Simulation summary

PBEsol predicts that Mn2Co3Zn intermetallic (space group P-3m1) has an electronic DOS in a window of about ±0.4 eV centered on the Fermi energy of 1.004 states/eV per atom, a spin polarisation of the electronic states near the Fermi level of 55.27 % and a highest spin moment of any atom of 2.519 Bohr magnetons.

HSE06 gives yttrium hafnium nitride (Y2Hf3N4) (space group P-3m1) a calculated energy band gap of 0.00 eV.

PET-MAD-S 1.6+D3(BJ) (machine-learned potential) gives sodium silver fluoride (Na2AgF3) (space group P-3m1) a Hill-averaged shear modulus GH of 14.90 GPa, an E_VRH of 41.29 GPa, an elastic modulus C11 of 84.26 GPa, an elastic modulus C12 of 39.02 GPa, an elastic modulus C13 of 49.45 GPa and an elastic modulus C33 of 106.2 GPa.

PBEsol gives MgSnCl6 (space group P312) an enthalpy of formation of -1.26 eV per atom.

HSE06 predicts that Ge (space group P43212) has a calculated lowest direct bandgap of 0.999 eV.

r2SCAN+D3(BJ) predicts that sulfur trioxide (SO3) (space group P-421c) has a mean atomic volume of 13.0 Å3/atom. In the lab, SO3 (Pna21) shows a volume of 14.34 Å³/atom (diffraction).

LDA predicts that iron platinum oxide (FePtO3) (space group R-3) (remark: not the ground state) has a net magnetic moment μ of 0.00 μ_B/atom.

r2SCAN predicts that Cd4CsKNa2P4 (space group I4mm) (cell parameters taken from CsKNa2Mg4P4) has a calculated lowest direct bandgap of 0.747 eV.

LDA gives manganese iron germanide (MnFeGe2) (space group P4/mmm) (cell parameters taken from MnFeSi2) an electronic DOS in a window of about ±0.2 eV centered on the Fermi energy of 0.849 states/eV per atom, an average band velocity magnitude at EF of 3.027 10⁵ m/s, a spin polarisation of the electronic states near the Fermi level of -10.71 % and a highest spin moment of any atom of 0.212 Bohr magnetons.

PBEsol predicts that Ba2CoNi3P8 (space group P-4m2) has an electronic DOS in a window of about ±0.4 eV centered on the Fermi energy of 0.451 states/eV per atom.

M11 gives AgAsGa3PSe2 (space group P1) a calculated energy band gap of 5.60 eV.

PET-OMat-S (machine-learned potential) predicts that Ag7Zr6F31 (space group R-3) (-1% uniaxial strain along [11-20]) has a ΔE vs. the undeformed cell of 0.309 meV per atom and an axial stress under uniaxial loading (tensile positive) of -0.757 GPa.